Computed values

crystal, symmetry, theory, remark, result, experiment
ZnAl2S4, Pc, r2SCANh, -, net moment 0.00 μB/atom, -
tetragonal MnGeO4, I41md, a study of an altermagnet's splitting in HSE06 (with PBEsol's k-mesh correction), from a coarse k-mesh, mean altermagnetic splitting in HSE06 0.049 eV, -
RbSb, Cmmm, r2SCAN+rVV10, -, energy of formation -0.44 eV/atom, "RbSb (P212121): formation enthalpy -100 kJ/mol (298.15 K, National Bureau of Standards selected value)"
inverse perovskite SrLiF3, -, r2SCAN+rVV10, -, density 4.60 g/cm³; energy above competing phases 28 meV/atom; cohesive energy 5.07 eV/atom, -
trigonal Ni3V3Sb2Te, P3m1, r2SCAN meta-GGA, -, largest atomic moment 2.22 μB; magnetisation 0.53 T; size of the spin polarisation at Fermi level 100 %; lead of parallel spins over the best other order 8 meV per magnetic atom, -
monoclinic Re2AlO6, P21/c, r2SCAN meta-GGA, -, energy of formation -2.08 eV/atom, -
trigonal Cd4CsS4Br, P3m1, HSE06 hybrid DFT, -, energy of formation -0.93 eV/atom, -
CrO3, Cm, r2SCAN+rVV10, -, volume 12.6 Å³/atom, CrO3 (Ama2): volume 14.71 Å³/atom (diffraction)
rhombohedral TaLi2SbO6, R-3, r2SCANh, -, computed band gap 4.78 eV, -
CaCdGe, P-62m, r2SCAN+rVV10, -, volume 22.6 Å³/atom, -
trigonal Be2BaP2, P-3m1, r2SCAN meta-GGA, -, net moment 0.00 μB/atom, -
orthorhombic OsMoSi, Pnma, r2SCAN meta-GGA, -, volume 14.2 Å³/atom, -